Computed values

PET-OMat-S (machine-learned potential) predicts that Ga2NAs [P-4m2] (remark: without LO-TO splitting) has an ω_max(Γ) of 482 cm-1. LDA gives InSeF [C2/m] (remark: without LO-TO splitting) an ω_max(Γ) of 369 cm-1. LDA gives MnFe2In [Fm-3m] (remark: not the ground state; doubtful; without LO-TO splitting) an ω_max(Γ) of 271 cm-1. HSE06 gives CaZn2Ga3 [P6/mmm] (remark: without LO-TO splitting) an ω_max(Γ) of 218 cm-1. MACE-MPA-0 (machine-learned potential) gives La2PdCu [Amm2] (remark: without LO-TO splitting) an ω_max(Γ) of 113 cm-1. PBEsol gives In2S3 [Imm2] (remark: without LO-TO splitting) an ω_max(Γ) of 347 cm-1. Experiment gives In2S3 (tetragonal defect spinel, I41/amd) a highest zone-centre phonon of 367 cm⁻¹ (Raman scattering). PET-OMat-S (machine-learned potential) predicts that Ti2MoNi [P4/mmm] (remark: without LO-TO splitting) has an ω_max(Γ) of 295 cm-1. PBEsol gives LaNiSn [P63/mmc] (remark: without LO-TO splitting) an ω_max(Γ) of 192 cm-1.